DFT results

1. MgCd₂ZnS₄ in P3m1, -0.8% uniaxial strain along [11-20]: PBEsol mean electron mass 0.17 electron masses
2. SnPbGe₂ in Pmm2: PBEsol lattice constant a 4.288 Å, lattice constant b 4.414 Å, lattice constant c 6.352 Å, density 6.508 g/cm³, mean distance to the nearest neighbour 2.616 Å, shortest distance from Pb to its first shell of neighbours 2.721 Å
3. TaVMoO₈ in Cm, at 10 GPa: TASK hole mass (harmonic mean over directions) 1.966 m_e
4. Mn₃GaN in Pm3̄m, spins ferromagnetic: PBEsol lattice constant a 3.726 Å, density 7.979 g/cm³, mean distance to the nearest neighbour 2.017 Å [measured: Mn3GaN (Pm-3m): a = 3.898 Å (diffraction)]
5. AgCoMnF6 in P321: r²SCAN net moment 0.78 μB per atom
6. TaSi₇C₈ in R3m, +2.4% uniaxial strain along [0001]: GFN1-xTB (tight binding) (remark: doubtful: the average over energy may be far from the value at the Fermi level itself, and can even change the other way) density of states within about 0.4 eV of the Fermi level 0.159 states/eV per atom
7. Sr₂FeO₃Cl in P4/nmm, -1.5% uniaxial strain along [110]: PBEsol (remark: doubtful) density of states within about 0.4 eV of the Fermi level 0.294 states/eV per atom, spin polarisation near the Fermi level -58.52 %
8. La₃Zr₃In₂C₂ in P4̄m2: PBEsol volume 22.5 Å³ per atom